DFT results

Formula	Space group	System	Method	Remark	Result	experiment
Ba2RuCdO6	C2/m	-	SevenNet-l3i5 (machine-learned potential)	-	volume per atom 14.9 A^3/atom	-
V2ZnCu	No. 99	-	PBEsol	doubtful: the k-mesh, or the interpolation on it, may be too coarse	phonon contribution to the basal-plane electrical resistivity at 300 K 28.55 μΩ·cm; phonon contribution to the c-axis resistivity at 300 K 104.4 μΩ·cm; electron-phonon coupling strength λ 0.883; mean free path of electrons at 300 K 2.154 nm	-
montroydite (HgO)	Pnma	+1.12% shear strain between [100] and [001]	vdW-DF-cx	doubtful: it relaxed to a cell whose proportions differ from the given one's by over 8%	strain energy 0.133 meV/atom; τ_shear 0.256 GPa	-
Heusler TiCu2Al	-	uniaxial strain ∥ [110]: +3%, transverse dimensions constant	EAM (force field)	-	lowest zone-center optical phonon frequency (negative if imaginary) 136.6 cm⁻¹	-
BiSbS2Br2	No. 2	-	PET-OMAD-S+D3(BJ) (machine-learned potential)	-	Hill shear modulus 18.04 GPa; isotropic Young's modulus in the Voigt–Reuss–Hill (VRH) scheme 46.20 GPa; maximum phonon frequency at Γ (simulation cell) 308.8 cm⁻¹; formation energy referenced to the C2/m phases of SbSBr and BiSBr -5.113 meV/atom; Hill-averaged Poisson ratio 0.281	-
CaCrMnP2	No. 119	biaxially strained by +3% in the (100) plane, cell otherwise fixed	SCAN+rVV10	-	density of states within about 0.2 eV of the Fermi energy 0.498 states/eV per atom; DOS spin polarization near E_F -32.03 %; maximum local spin moment 2.172 μB	-
PdGa2	No. 225	-	LDA	-	formation enthalpy -0.46 eV/atom	-
NbNiCu2	No. 99	with the lattice vectors of MoNiCu2	HSE06	-	calculated energy band gap 0.00 eV	-
MgSc2HfO6	R3	-	PBEsol	-	K_0 171 GPa	-
C49 HfGe2	-	+1% uniaxial strain parallel to [001]	MACE-MPA-0 (machine-learned potential)	without LO-TO splitting	ω_max(Γ) 211 cm⁻¹	-
CaAgAs	No. 186	with the lattice vectors of CaAgSb	r2SCAN	doubtful: the gap is so narrow that the bands may be crossed or inverted	calculated E_g^dir 0.086 eV	-
2H-CuAlO2	No. 194	-1% biaxial strain parallel to (11-20)	r2SCAN	without LO-TO splitting	ω_max(Γ) 879 cm⁻¹	unstrained CuAlO2 (rhombohedral delafossite, R-3m): highest zone-centre phonon 767.2 cm⁻¹ (Raman spectroscopy)
LiSO3F	No. 12	-	HSE06+D3(BJ)	-	calculated E_g^dir 8.197 eV	-
HgSc2SeTe3	P1	-	vdW-DF2	-	volume per atom 38.8 A^3/atom	-
Sc3Hf2ZrNi6	No. 12	-	LDA	-	calculated energy band gap 0.00 eV	-
Cd4SSe3	P3m1	-	HISS+SOC	-	calculated energy band gap 1.86 eV	-
PbSn4SeTe4	I4/mmm	-	PET-MAD-S 1.6 (machine-learned potential)	-	lowest zone-center optical phonon frequency (negative if imaginary) -31.82 cm⁻¹	-
Ba2MnTeO6	Fm-3m	+0.75% biaxial strain in the (001) plane	PBEsol	not the ground state	lowest zone-center optical phonon frequency (negative if imaginary) 97.26 cm⁻¹	-
AgTeF6	No. 225	+0.8% biaxial strain parallel to (111)	PBEsol	-	volume per atom 19.7 A^3/atom	-
ZrCuPdAl	No. 216	-	r2SCAN+D3(BJ)-ATM	-	density of states within about 0.2 eV of the Fermi energy 0.375 states/eV per atom; Fermi-surface average of v_F 4.716 10⁵ m/s; ħω_p (directional average) 3.833 eV; bulk resistivity × MFP, directional mean 17.26 10⁻¹⁶ Ω m²	-
CoIrSb2Te2	No. 4	-	HSE06	-	maximum phonon frequency at Γ (simulation cell) 259.0 cm⁻¹; formation energy referenced to the P213 phases of IrSbTe and CoSbTe 8.462 meV/atom	-
MgBe2Se3	No. 9	with the lattice vectors of MgBe2S3	PBEsol	-	calculated energy band gap 2.13 eV	-
La4Pt2Zn3Ag3	No. 42	-	r2SCAN+D3(BJ)-ATM	-	density of states within about 0.4 eV of the Fermi energy 0.656 states/eV per atom	-
Zn2Cd2Se2TeS	P1	-	HSE06	-	volume per atom 26.4 A^3/atom	-
WMo2	No. 123	-	r2SCAN	-	intrinsic resistivity at 300 K 6.4 μΩ·cm	-
Ga3BN2P2	P-4m2	-	r2SCAN	-	K_0 149 GPa	-
PdSiSO2	No. 51	P = 4 GPa	r2SCAN+rVV10	-	density of states within about 0.2 eV of the Fermi energy 0.035 states/eV per atom	-
BaSrIn	No. 216	-	PBEsol	-	Debye characteristic temperature from elastic data 140.5 K	-
MnPd3	No. 221	with the lattice vectors of MnNi3	PET-OMat-S (machine-learned potential)	-	lowest zone-center optical phonon frequency (negative if imaginary) 228.8 cm⁻¹	-
NiIn2	P4/mmm	-	PBEsol	-	K_0 93 GPa	-
Cu2Ga3	No. 164	-	PET-OMAD-S (machine-learned potential)	-	K_0 84 GPa	-
V5Ru	No. 65	+0.75% biaxial strain parallel to (100)	HISS+SOC	-	volume per atom 12.9 A^3/atom	-